Relaxed structures from a DFT study of As on Pb's site in PbS (Fm-3m)

They can include metastable forms and reference structures, such as a clean host or a free molecule. Learned potentials proposed many of the starting structures, and made any amorphous part.

A periodic cell (AsPb26S27, charge +1), relaxed in r2SCAN+rVV10:
54
Lattice="8.9129 0 -8.9129 0 8.9129 -8.9129 8.9129 8.9129 0" pbc="T T T"
Pb 11.986 11.988 -17.776
As 9.195 9.148 -17.545
S 8.944 8.978 -15.24
S 11.855 11.895 -14.887
S 14.815 14.843 -14.931
Pb 5.969 8.925 -14.836
Pb 14.901 11.909 -14.805
Pb 8.97 11.982 -14.764
Pb 11.95 14.87 -14.803
Pb 12.009 8.938 -14.738
S 8.864 5.925 -11.968
S 5.856 8.905 -11.969
Pb 3.001 8.93 -11.872
S 11.801 8.905 -11.913
Pb 5.979 11.892 -11.858
S 8.867 11.856 -11.923
S 14.804 11.854 -11.939
S 11.812 14.846 -11.926
Pb 5.998 5.953 -11.843
Pb 11.936 5.955 -11.839
Pb 8.951 8.899 -11.846
Pb 11.945 11.907 -11.846
Pb 8.952 14.903 -11.791
S 8.757 8.726 -9.073
S 5.861 5.922 -8.968
S 11.804 5.963 -8.956
S 5.91 11.855 -8.967
S 8.867 14.73 -8.962
S 8.918 2.504 -8.915
Pb 5.946 2.948 -8.875
Pb 2.989 5.925 -8.86
Pb 8.949 5.947 -8.889
Pb 5.988 8.904 -8.881
Pb 11.975 8.937 -8.868
S 14.747 8.914 -8.946
S 2.584 8.979 -8.891
Pb 8.964 11.942 -8.873
S 11.868 11.908 -8.943
Pb 6.04 14.903 -8.877
S 5.917 2.956 -6.006
S 2.932 5.942 -5.987
S 8.877 5.964 -6.026
S 5.917 8.906 -6.027
S 11.864 8.924 -5.965
S 8.889 11.91 -5.962
Pb 3.044 3.008 -5.881
Pb 0.056 5.926 -5.934
Pb 5.995 5.958 -5.899
Pb 8.965 8.937 -5.859
S 8.894 8.917 -3.086
Pb 0.047 2.947 -2.978
S 2.911 2.953 -3.002
S 5.885 5.929 -3.032
Pb 6.058 8.919 -2.869

A periodic cell (AsPb26S27, charge -1), relaxed in r2SCAN+rVV10 with forces of up to 0.11 eV/Å left:
54
Lattice="8.9129 0 -8.9129 0 8.9129 -8.9129 8.9129 8.9129 0" pbc="T T T"
Pb 11.81 8.914 -14.856
S 11.872 11.885 -14.871
Pb 8.897 5.982 -14.833
S 8.905 8.912 -14.756
S 14.845 14.831 -14.836
S 11.993 14.781 -11.987
Pb 5.971 5.926 -11.89
S 5.931 8.921 -11.886
Pb 8.911 8.93 -11.91
S 11.898 8.905 -11.899
Pb 5.957 11.886 -11.863
Pb 11.898 11.86 -11.899
S 14.874 11.889 -11.876
S 8.945 11.952 -11.856
Pb 8.991 14.862 -11.907
Pb 11.94 17.758 -11.947
Pb 8.915 2.981 -11.819
S 8.953 5.98 -11.827
Pb 14.853 8.918 -11.814
As 9.608 17.057 -9.614
Pb 11.906 14.85 -8.998
Pb 11.812 2.976 -8.917
S 8.887 3.095 -8.887
S 5.892 5.93 -8.909
Pb 8.896 5.922 -8.898
S 11.841 5.961 -8.947
Pb 14.834 5.987 -8.9
Pb 5.949 8.919 -8.882
Pb 11.911 8.926 -8.914
S 14.752 8.913 -8.909
S 2.963 8.997 -8.876
Pb 14.904 11.824 -8.908
S 5.905 11.899 -8.898
Pb 8.898 11.882 -8.901
S 11.859 11.934 -8.939
S 8.834 9.014 -8.838
S 8.77 14.85 -8.745
Pb 8.904 2.912 -5.994
S 2.971 5.939 -5.992
Pb 11.887 5.926 -5.977
Pb 8.877 8.923 -5.952
Pb 14.924 8.907 -6.02
Pb 11.862 11.882 -5.962
S 5.923 2.962 -5.924
Pb 5.927 5.941 -5.935
S 8.917 5.935 -5.879
S 5.926 8.896 -5.924
S 11.881 8.917 -5.932
Pb 5.948 11.872 -5.949
S 8.895 11.9 -5.901
S 2.999 2.95 -2.998
Pb 2.987 5.937 -2.989
S 6 5.948 -2.965
S 8.871 9.022 -2.982

A periodic cell (AsPb26S27, charge -1), relaxed in r2SCAN+rVV10 with forces of up to 0.15 eV/Å left:
54
Lattice="8.9129 0 -8.9129 0 8.9129 -8.9129 8.9129 8.9129 0" pbc="T T T"
As 9.453 9.181 -16.987
Pb 11.805 9.006 -14.99
S 11.849 11.944 -14.868
S 14.8 14.824 -14.904
Pb 8.908 5.928 -14.83
S 8.601 9.026 -14.769
Pb 8.893 12 -14.705
S 5.896 8.878 -11.993
S 11.818 8.904 -11.969
Pb 5.978 5.934 -11.86
S 8.883 5.903 -11.919
Pb 5.938 11.844 -11.887
Pb 11.902 11.845 -11.883
S 14.85 11.858 -11.912
S 11.846 14.805 -11.942
Pb 11.92 17.799 -11.921
Pb 8.971 8.864 -11.78
S 8.904 11.883 -11.802
Pb 8.946 14.914 -11.757
S 3.257 8.891 -9.169
S 5.944 5.892 -8.96
S 11.897 5.89 -8.968
S 8.964 8.605 -8.993
S 14.814 8.9 -8.998
Pb 8.988 5.886 -8.886
Pb 3.028 5.962 -8.929
Pb 6.031 8.874 -8.887
Pb 11.964 8.889 -8.949
Pb 14.876 11.771 -8.926
Pb 3.065 11.851 -8.927
S 5.979 11.903 -8.943
Pb 8.948 11.859 -8.894
S 11.932 11.903 -8.938
S 8.928 14.608 -8.898
Pb 6.048 14.897 -8.898
S 8.988 2.441 -8.702
Pb 2.973 2.986 -5.957
S 5.903 3.008 -5.969
S 2.894 5.956 -6.009
S 8.853 5.975 -5.964
S 5.812 8.924 -6.023
S 11.708 8.937 -6.045
Pb 14.731 8.896 -5.98
Pb 5.919 5.982 -5.941
Pb 11.896 5.974 -5.948
Pb 8.875 8.916 -5.873
Pb 5.917 11.862 -5.945
S 8.873 11.956 -5.837
S 2.964 2.984 -2.996
S 5.919 5.893 -3.017
Pb 3.001 5.969 -2.975
S 8.855 8.908 -3.037
Pb 5.998 8.882 -2.939
Pb 8.916 11.784 -2.948

A periodic cell (AsPb26S27, charge -1), relaxed in r2SCAN+rVV10 with forces of up to 0.12 eV/Å left:
54
Lattice="8.9129 0 -8.9129 0 8.9129 -8.9129 8.9129 8.9129 0" pbc="T T T"
S 11.785 11.82 -14.963
Pb 11.909 14.793 -14.859
S 14.795 14.758 -14.908
S 8.599 8.735 -14.804
Pb 8.924 11.869 -14.821
S 5.907 8.901 -12.015
S 11.824 8.862 -11.976
S 14.822 11.889 -11.958
Pb 5.984 5.954 -11.854
Pb 3.039 8.902 -11.931
Pb 11.934 11.826 -11.899
S 8.878 11.881 -11.932
S 11.857 14.784 -11.945
S 8.886 5.89 -11.825
Pb 8.986 8.942 -11.795
Pb 6.007 11.854 -11.847
Pb 8.969 14.947 -11.833
S 3.241 8.881 -9.175
S 5.968 5.875 -8.97
S 11.919 5.877 -8.977
Pb 11.973 8.907 -8.961
S 14.844 8.887 -9.003
S 8.987 9.168 -9.012
S 5.942 11.884 -8.979
S 11.891 11.892 -9.008
Pb 6.062 2.911 -8.894
S 8.925 3.19 -8.92
Pb 3.097 5.945 -8.917
Pb 8.987 5.938 -8.867
Pb 14.914 6.035 -8.888
Pb 6.028 8.922 -8.88
Pb 3.052 11.83 -8.933
Pb 9.012 11.911 -8.878
S 8.989 15.33 -8.723
As 0.532 8.602 -8.085
Pb 2.916 8.773 -6.071
S 11.712 8.829 -6.058
S 5.863 2.945 -6.011
S 2.91 5.826 -5.996
S 5.816 8.843 -6.037
Pb 14.732 8.886 -5.987
S 8.825 11.809 -5.991
Pb 11.905 11.817 -5.951
S 8.851 5.822 -5.864
Pb 5.938 5.927 -5.917
Pb 8.88 8.88 -5.894
Pb 5.924 11.809 -5.939
Pb 0.007 5.782 -5.779
S 2.93 2.96 -3.062
S 8.872 8.879 -3.059
Pb 3.031 5.944 -2.962
S 5.924 5.916 -3.026
Pb 6.023 8.914 -2.928
Pb 0.056 2.902 -2.846

A periodic cell (AsPb63S64, charge +1), relaxed in r2SCAN+rVV10:
128
Lattice="-11.8838 0 11.8838 0 11.8838 11.8838 -11.8838 11.8838 0" pbc="T T T"
S -11.806 11.935 2.604
Pb -5.905 2.98 3.012
S -2.942 2.965 2.996
Pb -8.871 5.942 3.013
S -5.914 5.94 2.996
Pb -2.948 5.947 3.003
S -8.888 8.91 2.995
Pb -5.902 8.904 3.005
Pb -8.872 2.979 5.978
S -5.913 2.968 5.971
S -8.888 5.94 5.97
S -2.945 5.94 5.968
Pb -11.857 5.952 5.987
Pb -5.901 5.951 5.983
Pb -14.821 8.914 5.972
S -11.855 8.9 5.975
Pb -8.879 8.904 5.982
S -5.915 8.911 5.97
Pb -2.941 8.911 5.984
Pb -17.778 11.877 5.99
S -14.845 11.883 5.968
Pb -11.847 11.886 6.031
S -8.908 11.884 5.967
Pb -5.877 11.877 6.007
S -11.853 14.838 5.976
Pb -14.831 14.855 5.98
Pb -11.857 17.857 6.008
S -11.858 11.883 8.796
S -8.888 2.965 8.942
Pb -14.822 5.938 8.946
S -11.856 5.943 8.927
Pb -8.881 5.946 8.936
S -5.916 5.941 8.94
Pb -17.796 8.914 8.947
S -14.833 8.907 8.935
Pb -11.856 8.889 8.918
S -8.886 8.912 8.942
Pb -5.901 8.911 8.944
S -2.942 8.915 8.942
S -17.8 11.883 8.923
Pb -14.848 11.88 8.92
S -5.912 11.882 8.924
Pb -17.788 14.855 8.937
S -14.826 14.853 8.942
Pb -11.853 14.877 8.947
Pb -14.826 17.835 8.942
S -11.857 17.83 8.925
Pb -8.86 11.882 8.95
Pb -2.898 11.885 8.986
S -8.887 14.85 8.952
Pb -11.851 20.839 8.987
S -14.841 5.944 11.912
S -8.908 5.938 11.915
Pb -17.781 5.952 11.911
Pb -11.848 6.002 11.92
S -11.856 8.771 11.912
S -17.792 8.899 11.913
Pb -14.85 8.889 11.912
Pb -8.861 8.917 11.917
S -5.905 8.898 11.912
Pb -17.737 11.886 11.921
S -14.972 11.884 11.91
Pb -11.836 11.895 11.932
S -8.986 11.88 11.908
Pb -5.873 11.882 11.917
S -3.034 11.896 11.919
S -17.792 14.838 11.915
S -11.852 14.758 11.915
S -5.893 14.841 11.915
Pb -2.978 14.81 11.923
Pb -20.682 14.939 11.931
Pb -14.821 14.876 11.915
Pb -8.88 14.858 11.919
S -14.843 17.83 11.911
S -8.902 17.842 11.914
Pb -17.76 17.857 11.911
Pb -11.853 17.863 11.915
S -11.846 20.708 11.922
Pb -14.781 20.839 11.917
Pb -8.931 20.759 11.925
S -11.801 2.583 11.967
S -21.164 11.935 11.962
As -23.474 12.149 12.178
S -11.86 11.879 14.782
Pb -2.976 11.89 14.838
Pb -11.843 20.759 14.837
S -11.854 5.938 14.86
S -14.826 8.912 14.882
Pb -11.851 8.917 14.907
S -8.888 8.921 14.88
S -17.801 11.884 14.86
Pb -14.818 11.882 14.908
Pb -8.873 11.883 14.895
S -5.899 11.883 14.867
S -14.816 14.85 14.881
S -8.891 14.843 14.876
S -20.76 14.86 14.892
Pb -17.773 14.871 14.904
Pb -11.849 14.857 14.887
Pb -20.747 17.842 14.905
S -17.797 17.825 14.88
Pb -14.824 17.832 14.89
S -11.854 17.842 14.867
Pb -17.784 20.794 14.892
S -14.825 20.798 14.874
Pb -20.681 11.895 14.971
Pb -23.721 14.939 14.971
S -11.856 8.899 17.862
S -14.844 11.882 17.856
Pb -11.851 11.882 17.895
S -8.901 11.883 17.869
S -11.852 14.842 17.875
Pb -20.748 14.871 17.879
S -17.795 14.852 17.856
Pb -14.823 14.858 17.865
S -20.772 17.825 17.855
Pb -17.782 17.837 17.869
S -14.828 17.824 17.852
Pb -20.759 20.794 17.868
S -17.799 20.794 17.853
S -11.849 11.896 20.734
Pb -8.93 11.89 20.792
S -14.824 14.845 20.828
Pb -11.845 14.81 20.79
Pb -17.786 14.858 20.829
Pb -20.762 17.832 20.827
S -17.8 17.824 20.824
S -20.778 20.798 20.827

A periodic cell (AsPb63S64, charge -1), relaxed in r2SCAN+rVV10:
128
Lattice="-11.8838 0 11.8838 0 11.8838 11.8838 -11.8838 11.8838 0" pbc="T T T"
Pb -5.929 5.932 0.01
S -8.948 8.937 2.939
S -2.975 2.992 3.014
S -5.958 5.949 2.979
Pb -8.915 5.975 2.974
Pb -3 5.96 2.984
S -12.13 11.965 2.981
Pb -0.024 3.112 3.133
S -8.921 5.944 5.948
Pb -14.847 8.927 5.946
S -5.95 8.911 5.938
Pb -8.922 8.957 5.904
Pb -17.82 11.882 5.943
S -14.874 11.886 5.946
S -8.941 11.899 5.945
Pb -5.963 11.883 5.919
Pb -8.909 2.969 5.951
S -5.951 2.972 5.958
S -2.979 5.943 5.955
Pb -11.88 5.956 5.981
Pb -5.949 5.952 5.957
S -11.887 8.907 5.955
Pb -2.977 8.927 5.954
Pb -11.864 11.907 6.032
Pb -8.895 14.843 5.97
Pb -14.876 14.85 5.972
S -11.895 14.852 6.023
Pb -11.885 17.876 6.014
S -8.908 2.954 8.949
Pb -14.84 5.935 8.941
S -11.877 5.949 8.923
Pb -8.91 5.932 8.929
S -5.938 5.935 8.915
Pb -17.812 8.915 8.917
S -14.851 8.902 8.913
Pb -11.868 8.891 8.905
S -8.908 8.894 8.895
Pb -5.934 8.915 8.917
S -2.961 8.907 8.922
S -17.778 11.883 8.857
Pb -14.842 11.876 8.917
S -11.865 11.888 8.853
Pb -8.891 11.873 8.907
S -5.927 11.878 8.875
Pb -17.823 14.843 8.929
S -8.908 14.843 8.94
Pb -5.934 14.84 8.925
S -14.849 14.852 8.944
Pb -14.853 17.827 8.94
S -11.881 17.832 8.923
Pb -8.902 17.819 8.929
Pb -2.913 11.88 8.99
Pb -11.877 14.872 8.958
S -20.43 11.751 11.69
S -14.845 5.93 11.899
S -8.908 5.878 11.893
Pb -11.864 5.977 11.926
S -11.858 8.766 11.902
Pb -20.772 8.919 11.864
S -17.782 8.864 11.886
Pb -14.838 8.893 11.892
Pb -8.878 8.919 11.878
S -5.924 8.88 11.884
S -8.909 11.835 11.872
Pb -17.711 11.854 11.863
S -14.718 11.857 11.864
Pb -11.859 11.878 11.901
Pb -5.919 11.867 11.868
S -3.057 11.88 11.9
Pb -20.764 14.778 11.916
S -17.86 14.838 11.896
Pb -14.833 14.839 11.902
S -11.907 14.772 11.934
Pb -8.903 14.829 11.901
S -5.969 14.839 11.899
Pb -2.983 14.767 11.92
Pb -17.811 17.823 11.892
S -14.85 17.805 11.896
S -8.9 17.766 11.888
Pb -11.871 17.881 11.906
S -11.848 20.723 11.919
Pb -14.781 20.861 11.898
S -11.931 2.712 12.078
As -23.303 12.387 12.667
Pb -20.936 12.03 14.605
S -8.93 8.906 14.847
Pb -17.867 8.956 14.845
S -17.885 11.902 14.807
S -11.937 11.887 14.807
Pb -8.928 11.889 14.846
S -6.048 11.888 14.842
Pb -3.077 11.884 14.828
Pb -11.899 20.783 14.814
S -11.901 5.971 14.868
Pb -8.896 5.971 14.863
S -14.875 8.922 14.864
Pb -5.956 8.918 14.851
Pb -11.897 8.956 14.893
Pb -14.87 11.884 14.86
Pb -17.824 14.844 14.862
Pb -11.893 14.844 14.862
S -20.773 14.894 14.901
S -14.844 14.858 14.878
S -8.923 14.872 14.885
Pb -5.97 14.862 14.866
S -17.837 17.834 14.858
Pb -14.861 17.828 14.866
S -11.9 17.846 14.868
S -14.876 20.788 14.86
S -11.889 8.902 17.848
Pb -8.909 8.921 17.826
S -14.877 11.883 17.818
S -8.915 11.882 17.778
Pb -14.858 14.845 17.849
S -17.832 14.852 17.839
S -20.805 17.831 17.835
Pb -17.822 17.834 17.843
S -14.861 17.827 17.838
S -17.823 20.789 17.831
Pb -11.882 11.883 17.893
S -11.89 14.85 17.912
S -11.854 11.895 20.742
S -14.845 14.846 20.82
Pb -11.872 14.771 20.817
S -17.818 17.826 20.795
S -20.79 20.77 20.772
Pb -20.775 23.75 20.782
Pb -23.75 20.872 20.886

A periodic cell (AsPb26S27, charge +1), relaxed in r2SCAN+rVV10:
54
Lattice="8.9129 0 -8.9129 0 8.9129 -8.9129 8.9129 8.9129 0" pbc="T T T"
S 8.79 8.962 -15.235
S 11.841 11.85 -14.896
S 14.809 14.822 -14.909
Pb 14.856 11.9 -14.809
Pb 8.927 11.958 -14.759
Pb 11.914 14.836 -14.817
Pb 5.839 8.898 -14.739
S 8.857 5.886 -11.963
Pb 5.972 5.915 -11.853
Pb 8.972 8.849 -11.866
S 5.872 8.869 -11.895
S 11.819 8.865 -11.925
S 8.855 11.833 -11.911
S 14.807 11.83 -11.933
Pb 5.947 11.872 -11.851
Pb 11.914 11.858 -11.861
S 11.818 14.808 -11.923
Pb 2.953 8.887 -11.799
Pb 8.946 14.868 -11.801
S 9.075 8.663 -9.094
S 5.899 5.923 -8.961
S 11.851 5.878 -8.957
S 5.897 11.863 -8.952
S 8.871 14.624 -8.953
S 8.836 2.481 -8.907
Pb 5.856 3.046 -8.875
Pb 8.993 5.905 -8.911
Pb 2.975 5.977 -8.881
S 3.11 8.874 -8.94
Pb 5.915 8.904 -8.88
Pb 11.87 8.862 -8.914
S 15.195 8.932 -8.891
Pb 3.032 11.826 -8.884
S 11.856 11.809 -8.949
Pb 8.937 11.87 -8.888
Pb 6.021 14.799 -8.872
As 8.604 0.216 -8.619
S 5.899 2.931 -5.986
S 2.928 5.906 -5.998
S 8.867 5.939 -6.029
S 11.836 8.881 -6.012
Pb 2.998 2.967 -5.891
Pb 5.96 5.917 -5.891
Pb 3.008 8.899 -5.946
S 5.865 8.881 -5.937
Pb 8.931 8.898 -5.896
S 8.868 11.894 -5.949
Pb 8.946 14.809 -5.945
S 8.854 8.89 -3.12
S 2.91 2.914 -3.005
S 5.896 5.897 -3.018
Pb 6.007 8.894 -2.993
Pb 8.939 11.819 -2.997
Pb 3.008 5.917 -2.931

A periodic cell (AsPb63S64, charge +1), relaxed in r2SCAN+rVV10:
128
Lattice="-11.8838 0 11.8838 0 11.8838 11.8838 -11.8838 11.8838 0" pbc="T T T"
Pb -3.025 3.048 0.023
As -0.22 0.274 0.271
S -11.896 11.928 2.579
Pb -5.924 2.984 3.003
S -2.945 2.971 2.99
Pb -8.87 5.948 2.988
S -5.905 5.937 2.981
S -8.88 8.912 2.974
Pb -14.894 11.892 3.057
Pb -11.86 14.93 3.072
S -14.81 11.881 5.947
Pb -8.877 2.97 5.963
S -5.911 2.966 5.958
S -8.878 5.937 5.951
Pb -5.914 5.95 5.965
S -2.935 5.937 5.951
Pb -11.842 5.953 5.97
Pb -14.819 8.9 5.959
S -11.853 8.906 5.961
Pb -8.879 8.913 5.952
S -5.909 8.909 5.955
Pb -17.82 11.875 5.986
Pb -11.845 11.884 6.015
S -8.88 11.881 5.953
Pb -5.916 11.876 5.965
S -11.854 14.836 5.967
Pb -14.837 14.869 5.971
S -11.848 11.877 8.781
S -8.881 2.959 8.926
Pb -14.816 5.942 8.913
S -11.847 5.938 8.911
Pb -8.873 5.935 8.928
S -5.906 5.936 8.923
Pb -17.799 8.908 8.927
S -14.822 8.91 8.924
Pb -11.842 8.884 8.903
S -8.873 8.905 8.92
Pb -5.9 8.912 8.929
S -2.929 8.912 8.924
S -17.794 11.88 8.919
Pb -14.834 11.88 8.918
Pb -8.842 11.877 8.893
S -5.91 11.88 8.923
S -14.819 14.848 8.934
Pb -17.797 14.855 8.926
Pb -11.848 14.873 8.93
S -8.882 14.852 8.927
Pb -14.821 17.83 8.92
S -11.849 17.827 8.905
Pb -20.791 11.882 8.961
S -14.795 5.926 11.893
S -8.863 5.936 11.894
Pb -17.824 5.972 11.892
Pb -11.851 6.003 11.901
S -11.862 8.783 11.907
S -17.806 8.897 11.898
Pb -14.842 8.914 11.895
Pb -8.854 8.887 11.894
S -5.918 8.9 11.898
Pb -20.803 8.955 11.9
S -20.672 11.89 11.902
Pb -17.828 11.881 11.895
S -14.717 11.869 11.886
Pb -11.861 11.897 11.908
S -8.731 11.877 11.895
Pb -5.964 11.886 11.896
S -2.529 11.927 11.941
Pb -20.73 14.808 11.906
S -17.82 14.84 11.901
S -11.859 14.758 11.907
S -5.92 14.832 11.9
Pb -14.824 14.857 11.896
Pb -8.883 14.878 11.898
Pb -17.805 17.838 11.892
S -14.802 17.836 11.893
S -8.857 17.825 11.895
Pb -11.845 17.864 11.896
S -11.869 20.718 11.915
Pb -14.772 20.762 11.907
S -11.913 2.601 11.962
S -11.848 5.927 14.84
Pb -20.716 11.889 14.814
S -11.842 11.871 14.766
S -11.848 17.837 14.849
Pb -11.856 20.758 14.821
Pb -14.832 5.956 14.883
Pb -17.794 8.908 14.873
S -14.819 8.916 14.863
Pb -11.845 8.91 14.894
S -8.879 8.908 14.866
S -17.808 11.879 14.865
Pb -14.806 11.88 14.854
Pb -8.866 11.88 14.888
S -5.902 11.88 14.855
S -20.766 14.847 14.866
S -14.816 14.842 14.861
S -8.888 14.849 14.865
Pb -17.792 14.858 14.877
Pb -11.847 14.853 14.869
Pb -20.747 17.826 14.867
S -17.79 17.82 14.865
Pb -14.826 17.825 14.877
Pb -17.795 20.783 14.87
S -14.82 20.792 14.863
Pb -14.822 8.907 17.843
S -8.874 11.879 17.839
S -17.795 14.849 17.841
Pb -20.752 14.851 17.845
Pb -14.828 14.86 17.839
S -20.762 17.82 17.836
Pb -17.796 17.83 17.847
S -14.819 17.821 17.835
Pb -20.76 20.793 17.85
S -17.792 20.792 17.837
S -11.851 8.9 17.85
S -14.82 11.88 17.851
Pb -11.842 11.879 17.877
S -11.854 14.844 17.868
Pb -23.725 17.854 17.872
S -11.854 11.888 20.721
Pb -14.761 11.888 20.766
S -14.821 14.847 20.81
Pb -11.856 14.803 20.777
Pb -17.797 14.852 20.801
Pb -20.756 17.834 20.809
S -17.79 17.82 20.808
S -20.767 20.796 20.812
Pb -23.732 20.835 20.855

A periodic cell (AsPb26S27, charge -1), relaxed in r2SCAN+rVV10:
54
Lattice="8.9129 0 -8.9129 0 8.9129 -8.9129 8.9129 8.9129 0" pbc="T T T"
Pb 8.842 11.738 -14.904
Pb 14.779 11.823 -14.862
S 8.934 8.89 -14.758
S 11.884 11.853 -14.805
S 14.875 14.806 -14.769
Pb 14.768 17.777 -14.815
S 8.964 11.956 -11.965
Pb 11.886 5.956 -11.89
Pb 8.921 8.892 -11.93
Pb 11.878 11.847 -11.912
Pb 14.817 14.865 -11.874
S 8.984 5.962 -11.836
Pb 3.074 8.887 -11.838
S 6.099 8.929 -11.776
S 12.037 8.925 -11.796
S 14.907 11.931 -11.826
S 11.945 14.824 -11.822
Pb 14.934 8.979 -11.727
S 8.836 2.455 -9.089
Pb 8.824 11.832 -8.963
Pb 8.799 5.854 -8.938
S 11.87 5.879 -8.85
Pb 14.763 5.942 -8.892
Pb 11.776 8.845 -8.946
Pb 5.841 8.862 -8.871
Pb 2.892 11.734 -8.938
Pb 14.733 11.812 -8.906
S 5.893 11.889 -8.85
S 11.854 11.893 -8.858
S 8.883 14.585 -8.909
Pb 11.751 14.866 -8.931
S 5.915 5.877 -8.824
S 8.82 8.597 -8.788
S 2.98 8.882 -8.83
S 14.545 8.881 -8.649
Pb 8.84 14.877 -6.071
Pb 11.806 5.913 -5.975
Pb 8.819 8.822 -6.021
Pb 2.872 8.855 -5.989
Pb 11.831 11.822 -5.968
S 8.922 11.875 -5.995
S 5.95 2.98 -5.886
S 2.983 5.885 -5.874
Pb 5.871 5.938 -5.929
S 8.93 5.884 -5.891
S 5.975 8.901 -5.832
S 11.888 8.871 -5.825
Pb 8.893 11.982 -3.12
Pb 5.901 2.966 -2.971
Pb 8.89 5.901 -2.997
S 9.217 9.034 -3.004
S 3.02 3.012 -2.921
S 6.022 5.939 -2.869
As 8.407 9.176 -0.812

A periodic cell (AsPb63S64, charge -1), relaxed in r2SCAN+rVV10:
128
Lattice="-11.8838 0 11.8838 0 11.8838 11.8838 -11.8838 11.8838 0" pbc="T T T"
S -2.963 2.95 2.938
Pb -8.971 11.874 2.91
S -5.942 5.938 2.981
Pb -2.973 5.925 2.968
S -8.918 8.915 2.966
Pb -5.955 8.918 2.972
S -11.905 11.893 3.037
Pb -11.884 14.755 2.952
S -11.877 14.852 5.846
S -5.931 2.973 5.938
Pb -2.967 2.968 5.937
S -8.901 5.945 5.946
Pb -5.935 5.95 5.938
Pb -14.85 8.917 5.947
S -11.868 8.9 5.92
Pb -8.904 8.925 5.928
Pb -11.886 11.881 5.881
S -2.955 5.945 5.955
S -5.927 8.914 5.957
Pb -17.822 11.882 5.952
S -14.83 11.886 6.007
S -8.88 11.883 5.961
Pb -5.923 11.884 5.97
S -8.909 2.983 8.891
Pb -8.879 5.948 8.911
S -5.915 5.946 8.92
Pb -14.868 5.965 8.912
S -11.86 5.954 8.916
Pb -2.965 5.968 8.922
Pb -17.812 8.913 8.928
S -14.837 8.9 8.93
Pb -11.867 8.945 8.879
S -8.889 8.911 8.905
S -2.931 8.926 8.947
Pb -5.896 8.954 8.931
S -17.706 11.887 8.939
Pb -14.83 11.883 8.937
Pb -8.893 11.881 8.914
Pb -11.874 14.839 8.9
Pb -5.943 14.835 8.908
Pb -17.798 14.859 8.912
S -14.843 14.854 8.891
S -8.92 14.851 8.899
S -11.859 17.831 8.911
Pb -11.86 20.77 8.948
Pb -20.685 11.886 8.962
S -11.812 11.877 8.956
S -5.866 11.903 8.963
S -11.829 2.716 11.681
Pb -11.921 11.89 11.844
S -11.867 14.787 11.82
S -14.857 5.883 11.889
S -8.92 5.924 11.886
Pb -5.953 5.935 11.885
Pb -11.898 5.967 11.86
S -11.898 8.765 11.876
S -17.833 8.885 11.897
Pb -14.888 8.918 11.899
Pb -8.924 8.887 11.881
S -5.968 8.865 11.892
S -14.859 11.848 11.915
S -20.703 11.885 11.895
Pb -17.845 11.867 11.903
S -9.042 11.871 11.919
Pb -6.046 11.857 11.909
Pb -20.777 14.756 11.871
S -17.8 14.837 11.87
Pb -14.868 14.832 11.881
Pb -8.932 14.85 11.873
S -5.905 14.84 11.876
Pb -2.992 14.776 11.856
S -14.867 17.778 11.895
S -8.915 17.82 11.887
Pb -5.96 17.827 11.887
Pb -11.897 17.886 11.868
S -11.901 20.718 11.856
Pb -14.864 20.805 11.909
S -3.328 11.755 12.091
Pb -8.927 5.926 14.839
S -20.802 14.84 14.842
Pb -17.835 14.834 14.845
S -14.856 14.845 14.832
Pb -5.94 14.841 14.846
Pb -11.89 14.876 14.802
S -8.913 14.86 14.834
Pb -14.867 17.824 14.847
Pb -8.918 17.836 14.838
Pb -11.9 20.87 14.768
S -11.885 5.935 14.87
S -14.862 8.891 14.878
Pb -11.898 8.879 14.861
S -8.911 8.894 14.864
Pb -5.953 8.912 14.855
S -17.844 11.877 14.902
Pb -14.886 11.874 14.874
S -11.903 11.884 14.916
Pb -8.938 11.876 14.858
S -5.979 11.88 14.924
S -17.83 17.822 14.867
S -11.883 17.835 14.862
S -14.858 20.774 14.883
Pb -14.872 23.751 14.878
Pb -11.905 11.905 17.74
S -11.876 14.853 17.735
Pb -11.883 5.953 17.797
S -11.875 8.898 17.813
Pb -8.915 8.923 17.828
Pb -20.792 14.839 17.809
S -17.824 14.848 17.814
Pb -14.87 14.838 17.802
Pb -8.889 14.845 17.808
S -20.787 17.824 17.83
Pb -17.831 17.83 17.819
S -14.845 17.834 17.831
Pb -11.883 17.871 17.759
S -17.816 20.787 17.833
Pb -14.841 8.955 17.867
S -14.818 11.899 17.853
S -8.885 11.881 17.856
Pb -11.863 14.983 20.636
S -11.624 11.934 20.808
S -14.874 14.88 20.76
Pb -20.785 17.826 20.795
S -17.802 17.834 20.806
S -20.777 20.788 20.801
Pb -14.704 12.016 21.058
As -12.363 12.394 22.99
Pb -20.864 20.866 23.762

A periodic cell (AsPb26S27, charge +1), relaxed in HSE06:
54
Lattice="8.9129 0 -8.9129 0 8.9129 -8.9129 8.9129 8.9129 0" pbc="T T T"
Pb 11.989 11.985 -17.771
As 9.211 9.16 -17.532
S 8.948 8.992 -15.251
S 11.858 11.901 -14.884
S 14.816 14.845 -14.933
Pb 5.958 8.932 -14.835
Pb 14.904 11.915 -14.8
Pb 8.977 11.985 -14.756
Pb 11.955 14.873 -14.797
Pb 12.008 8.941 -14.741
S 8.857 5.926 -11.974
S 5.852 8.901 -11.978
Pb 3.001 8.933 -11.878
S 11.799 8.905 -11.914
Pb 5.985 11.896 -11.852
S 8.863 11.857 -11.923
S 14.803 11.851 -11.94
S 11.811 14.843 -11.929
Pb 5.998 5.951 -11.841
Pb 11.939 5.96 -11.836
Pb 8.951 8.891 -11.821
Pb 14.969 8.927 -11.781
Pb 11.949 11.913 -11.845
Pb 8.965 14.896 -11.792
S 8.755 8.721 -9.075
S 5.857 5.923 -8.975
S 11.794 5.96 -8.958
S 5.907 11.855 -8.969
S 8.866 14.681 -8.964
S 8.917 2.494 -8.912
Pb 5.933 2.944 -8.865
Pb 2.993 5.92 -8.854
Pb 8.951 5.97 -8.887
Pb 6.014 8.895 -8.884
Pb 11.978 8.928 -8.872
S 14.707 8.918 -8.943
S 2.577 8.99 -8.883
Pb 8.961 11.948 -8.875
S 11.868 11.916 -8.945
Pb 6.041 14.896 -8.869
S 5.914 2.954 -6.009
S 2.928 5.94 -5.986
S 8.876 5.963 -6.036
S 5.918 8.906 -6.032
S 11.871 8.925 -5.957
S 8.888 11.917 -5.963
Pb 3.048 3.013 -5.876
Pb 0.066 5.915 -5.931
Pb 5.998 5.96 -5.896
Pb 8.962 8.928 -5.859
S 8.887 8.92 -3.124
Pb 0.057 2.944 -2.992
S 2.91 2.955 -3.006
S 5.886 5.937 -3.03
